DFT results

Q: What does MACE-MPA-0 (machine-learned potential) give for CoAuGe₂ in Pmn2₁?
A: The volume is 16.0 Å³/atom.

Q: What does LDA+SOC give for Ta2ZnS4 in P-3m1?
A: The calculated band gap is 0.00 eV.

Q: What does DFT-PBE give for the (11-20) surface of HfZr in P-6m2 (9.7 Å film)?
A: The surface energy is 1.75 J/m2.

Q: What does DFT-PBE give for a film with its surfaces parallel to the (110) planes of LiPd₂Sn (roughly 9 Å in thickness, outermost Sn sites occupied by Ga)?
A: The work function is 4.16 eV.

Measurements on CuTlSe2 (I-42d) find a volume of 24.81 Å³/atom (diffraction).
Q: What does MACE-MPA-0 (machine-learned potential) give for CuTlSe₂ in I4̄2d?
A: The volume is 26.6 Å³/atom.

Task: estimate the PET-MAD-S 1.6 (machine-learned potential) result for AgAl₃ in P6̄m2.
Answer: volume 16.3 Å³/atom

Task: estimate the PET-OMat-S (machine-learned potential) result for SnS₂(001) surface in Fd3̄m (film 10.4 angstroms in thickness).
Answer: surface energy 0.30 J/m2

Q: What does DFT (LDA) give for V(O)× in rutile-type IrO₂ (supercell size: 24 atoms)?
A: The density of states within about 0.4 eV of the Fermi level is 0.467 states/eV per atom.

Task: estimate the optB88-vdW result for a neutral Zn vacancy (site 2 of 6) in Zn6S5Se in P3m1 (36-atom cell) (remark: doubtful: the moment doesn't fit the electron count, so bands are partly filled on this k-mesh).
Answer: net spin moment of the cell 0.549 μB and largest spin moment on one atom 0.108 μB

Q: What does PBE+D3(BJ) give for Sb(P) (site 4 of 4) in Al₃P₂As in P3m1 (1 out of 16)?
A: The substitution energy is 1.44 eV.

Q: What does r2SCAN+D3(BJ)-ATM give for LaYO₃(112̄0) surface in P3̄m1 (film 7.5 angstroms in thickness)?
A: The surface energy is 1.38 J/m2.

Task: estimate the DFT-PBE result for NbMo(010) surface in Cmmm (film 11.5 angstroms in thickness).
Answer: density of states within about 0.2 eV of the Fermi level 0.862 states/eV per atom

Task: estimate the MS2 result for P(Te) (site 1 of 2) in Cd₃SSeTe in P3m1 (25% P-doped).
Answer: calculated gap between filled and empty levels 0.000 eV

Q: What does DFT-PBEsol give for Sn2SiGe3N8 in Pm?
A: The electron effective mass is 0.23 m_e.

Task: estimate the DFT-PBE result for Hf₂NbN₃(101̄0) surface in P3̄m1 (film 8.3 angstroms in thickness).
Answer: mean distance to the nearest neighbour 2.116 Å, distance between the film's outermost nuclei 7.005 Å and shortest distance between two atoms 1.972 Å

When bulk SiC (4H, P63mc) is measured, the band gap is 3.26 eV (indirect).
Task: estimate the hybrid DFT (HSE06) result for 4H-SiC(101̄0) surface (H-passivated thin film, t = 8.0 Å).
Answer: calculated band gap 3.77 eV

Q: What does DFT (LDA) give for the (111) surface of Al3Zn in Pm-3m (11.6 Å film) (remark: doubtful)?
A: The density of states within about 0.2 eV of the Fermi level is 0.440 states/eV per atom.

Task: estimate the DFT-PBE result for a neutral Br interstitial in BaClBr in P4/nmm (24-atom cell) (remark: doubtful).
Answer: net spin moment of the cell 0.333 μB and largest spin moment on one atom 0.113 μB

Task: estimate the hybrid DFT (HSE06) result for Ba₂S₃(110) surface in I4₁md (film 4.2 angstroms in thickness).
Answer: calculated band gap 2.77 eV

Q: What does DFT-PBE give for C(Si) in diamond cubic Si in Fd3̄m (6.25% C-doped)?
A: The lattice constant a is 5.339 Å, the mean distance from the doped site to its 4 nearest neighbours is 2.077 Å and the change in volume per atom is -6.958 %.

Q: What does DFT-PBE give for beta-BaZn₂As₂(101) surface in I4/mmm (film 3.9 angstroms in thickness)?
A: The ionization potential is 3.76 eV.

Task: estimate the MACE-MPA-0 (machine-learned potential) result for Sn₂Pb₃Ge₅ in C2.
Answer: formation energy 0.16 eV/atom

Task: estimate the vdW-DF-cx result for TaSiC₂(101̄0) surface in P6₃mc (film 13.9 angstroms in thickness).
Answer: work function 4.66 eV

Task: estimate the DFT-PBEsol result for the (100) surface of gamma''-Ni3Nb in I4/mmm (3.6 Å film).
Answer: work function 4.61 eV